Calculated properties

SnSi3 [R3m], +3% uniaxial strain along [0001] / GGA-PBEsol (remark: without LO-TO splitting) / highest zone-center phonon frequency 441 cm⁻¹
orthorhombic YCu6Al6 intermetallic [No. 71] / PET-OMAD-S (machine-learned potential) / volume 14 Å³ per atom
tetragonal Pb2HfNbO6 (lead hafnium niobium oxide) [No. 123], P4/mmm order with 33% unlike pairs / revTPSS / density of states within about 0.4 eV of the Fermi level 0.334 states/eV per atom
tetragonal SmPd2Ga2 intermetallic [No. 139], +1% biaxial strain in the (110) plane / LDA / strain normal to the (110) plane -0.907 %
monoclinic CoNiCuSn intermetallic [No. 11], +1.5% uniaxial strain along [001] / GGA-PBE / density of states within about 0.2 eV of the Fermi level 0.980 states/eV per atom / spin polarisation near the Fermi level -49.90 % / largest spin moment on one atom 1.208 μB / energy relative to the unstrained cell 1.160 meV/atom / uniaxial stress, positive in tension 1.875 GPa
SrHgPBr [Pmm2], -2% uniaxial strain along [010] / PBE+D3(BJ) / lattice constant a 4.559 Å / lattice constant b 5.799 Å / lattice constant c 4.333 Å / density 5.785 g/cm³ / mean distance to the nearest neighbour 2.757 Å / shortest distance from Br to its first shell of neighbours 3.076 Å
tetragonal ScAs2S4I [No. 123] / r²SCAN / density of states within about 0.2 eV of the Fermi level 0.286 states/eV per atom
β-Sn3N4 [P63/m], -2% biaxial strain in the (11-20) plane / GGA-PBE / energy relative to the unstrained cell 7.453 meV/atom / mean in-plane stress, positive in tension -3.406 GPa
tetragonal Pb2CuTeO6 [No. 87], +2% biaxial strain in the (001) plane, other dimensions held / SevenNet-l3i5 (machine-learned potential) / energy relative to the unstrained cell 8.598 meV/atom / mean in-plane stress, positive in tension 4.904 GPa
trigonal MoSi4C5 [No. 156], +1.6% uniaxial strain along [11-20] / GGA-PBEsol / mean transverse strain -0.341 %
rhombohedral Sn2SiC [No. 160] / r2SCAN+rVV10 / volume 20 Å³ per atom
2H-CuScO2 [P63/mmc] / GGA-PBEsol / calculated band gap 2.3 eV [observed: CuScO2 (phase not stated): band gap 3.5 eV]
monoclinic TiTa2NbC4 (titanium tantalum niobium carbide) [No. 10] / GGA-PBEsol / calculated band gap 0.0 eV
hexagonal-diamond Ge [No. 194], +4.5% shear strain between [1-100] and [0001] / PBEsol+SOC / energy relative to the unstrained cell 5.373 meV/atom / shear stress 1.654 GPa
rock salt MgO / PET-OMat-S (machine-learned potential) / shear modulus (Hill average) 116.9 GPa / Young's modulus (Hill average) 279.5 GPa / elastic constant C11 271.9 GPa / elastic constant C12 93.23 GPa / elastic constant C44 140.0 GPa / Poisson's ratio (Hill average) 0.195 [observed: shear modulus 131 GPa (periclase, 298 K, VRH aggregate from single-crystal moduli), Young's modulus 310 GPa (at room temperature, on a single crystal), C11 286 GPa (single crystal, 293 K, ultrasonic), C12 93 GPa (periclase, single crystal, 298 K, adiabatic), C44 148 GPa (single crystal, 298 K, adiabatic), Poisson's ratio 0.18 (rock salt, 293 K)]
monoclinic Cd2ZnSSe2 [No. 8] / r²SCAN / lattice constant a 15.33 Å / lattice constant b 4.148 Å / lattice constant c 10.01 Å / density 5.197 g/cm³ / mean distance to the nearest neighbour 2.502 Å / β of the conventional cell 105.5 °